With PET-MAD-S 1.6 (machine-learned potential), we obtain for B4As3Sb (Cm) (-1% biaxial strain in the (001) plane) a strain energy per atom of 2.597 meV per atom and an average of the two in-plane principal stresses (tension taken as positive) of -2.921 GPa.
Experiment gives Co2MnGa (Fm-3m) a formation enthalpy of -120 kJ/mol (powder, 298 K, high-temperature direct synthesis calorimetry). With GGA-PBEsol, we obtain for Heusler Co$_{2}$MnGa a formation energy from the elements of -0.3 eV/atom.
With GGA-PBEsol, we obtain for NbP (I41md) (-3% biaxial strain in the (110) plane, other dimensions held) an avg. NN distance r$_{NN}$ of 2.444 Å, a shortest center-to-vertex distance in the Nb coordination polyhedron of 2.444 Å and a longest Nb–neighbour distance in the first coordination sphere of 2.510 Å.
Measurements on Co0.75Mn0.25 (alloy, Fm-3m) find an ordered moment of 0.6 μB (for Co, average moment). Calculations on Co$_{3}$Mn (Pm$\bar{3}$m, No. 221) with GGA-PBE (remark: doubtful) yield a DOS near E$_{F}$ (about ±0.2 eV) of 1.105 states/eV per atom, an average electron speed at the Fermi level of 2.578 10⁵ m/s, a spin polarisation of the electronic states near the Fermi level of 66.74 % and a highest spin magnetic moment among all atomic sites of 2.683 Bohr magnetons.
Measurements on InS (Pnnm) find a band gap of 2.07 eV (β, orthorhombic, indirect). With HSE06+D3(BJ), we obtain for indium monosulfide (Pnnm, No. 58) (remark: doubtful: the result may owe much to the strain of another method's geometry) a calculated band gap E$_{g}$ of 2.2 eV.
With r²SCAN, we obtain for Al$_{4}$P$_{2}$AsSb (Pmm2, No. 25) a cell volume per atom of 23 A^3/atom.
Calculations on lead dibromide (P4$_{2}$/mnm, No. 136) with GGA-PBE (remark: doubtful) yield an electron effective mass of 0.31 m₀.
With LDA+U, we obtain for Cu$_{3}$TaAs$_{2}$I$_{2}$ (Cmm2, No. 35) a hole effective mass (harmonic mean over directions) of 0.399 m₀.
Calculations on ScBa$_{2}$NbO$_{6}$ (P4/mmm, No. 123) (+4.5% biaxial strain in the (001) plane) with GGA-PBEsol yield a strain energy per atom of 52.52 meV per atom and an average of the two in-plane principal stresses (tension taken as positive) of 12.54 GPa.
With GGA-PBEsol, we obtain for Fe$_{2}$CoAg (Pmmm, No. 47) a formation energy from the elements of 0.3 eV/atom.
With PET-OMat-S (machine-learned potential), we obtain for zinc blende cadmium(II) sulfide (F$\bar{4}$3m, No. 216) (-1.5% biaxial strain in the (001) plane, other dimensions held) a strain energy per atom of 4.334 meV per atom and an average of the two in-plane principal stresses (tension taken as positive) of -1.829 GPa.
With GGA-PBEsol, we obtain for BaHfNCl (R3m, No. 160) (remark: doubtful: the gap is so narrow that the bands may be crossed or inverted) a calculated band gap E$_{g}$ of 0.1 eV.